Calculated properties

compound & space group & case & theory & remark & maximum zone-center phonon frequency (no LO-TO splitting) [1/cm] & measured \\
\hline
NbNi3 & Pmmn & +1.6% biaxial strain in the (010) plane, other dimensions held & r2SCAN & without LO-TO splitting & 253 & - \\
NbOCl2Br & C2/m & under 4 GPa pressure & HSE06+D3(BJ) & without LO-TO splitting & 435 & - \\
ScSb3SeTe5 & Pm & - & PET-OMat-S+D3(BJ) (machine-learned potential) & without LO-TO splitting & 225 & - \\
TaTiN2 & Pmn21 & - & PET-MAD-S 1.6 (machine-learned potential) & without LO-TO splitting & 657 & - \\
MgZnRb2F6 & Fm-3m & - & vdW-DF3-opt1 & without LO-TO splitting & 484 & - \\
Pb2PtSeS2 & C2/c & - & MACE-MPA-0 (machine-learned potential) & without LO-TO splitting & 283 & - \\
RuGa2 & I4/mmm & - & GAM & without LO-TO splitting & 268 & - \\
Co2Si & Fm-3m & - & r2SCAN & without LO-TO splitting & 432 & - \\
BaAu2GaGe & I-4m2 & (110) biaxial strain, ε = -0.75% & HSE06 & without LO-TO splitting & 168 & - \\
TiSnPtS6 & R3 & (0001) biaxial strain, ε = +1.2% & HSE06+D3(BJ) & without LO-TO splitting & 343 & - \\
V2S3 & R-3c & at 4 GPa & PET-MAD-S 1.6 (machine-learned potential) & without LO-TO splitting & 454 & - \\
HfCu4Zn & F-43m & - & HSE06 & without LO-TO splitting & 337 & - \\
Cu4Sn & I4/m & (001) biaxial strain, ε = +1.6% & PBEsol & without LO-TO splitting & 201 & - \\
InAl5As3P3 & P3m1 & -3% biaxial strain in the (0001) plane, other dimensions held & PBEsol & without LO-TO splitting & 478 & - \\
MgPO3 & R-3 & - & r2SCAN & without LO-TO splitting & 754 & - \\
Ba2HgIn & Fm-3m & - & HSE06 & without LO-TO splitting & 84 & - \\
La3In2 & I4/mmm & - & r2SCAN & without LO-TO splitting & 109 & - \\
Mn2CoSn3 & Cmmm & - & r2SCAN & without LO-TO splitting & 268 & - \\
Mg2HgZn2Te5 & R3m & under 2 GPa pressure & r2SCAN & without LO-TO splitting & 300 & - \\
SiO2 & Ima2 & - & r2SCAN & without LO-TO splitting & 1233 & SiO2 (rutile (stishovite), P42/mnm): highest zone-centre phonon 967 cm⁻¹ (Raman scattering) \\
Li3YAs2 & P-3m1 & - & HSE06 & without LO-TO splitting & 448 & - \\
RbKPb2Sb2 & P4mm & - & MACE-MPA-0 (machine-learned potential) & without LO-TO splitting & 96 & - \\
Ba2SrCa7Zn2 & I4mm & on the lattice of Ba2SrCa7Mg2 & PBEsol & without LO-TO splitting & 175 & - \\
Sr2IrH5 & I4mm & under uniaxial strain of +3.6% in the [001] direction, other dimensions fixed & PBEsol & without LO-TO splitting & 1948 & - \\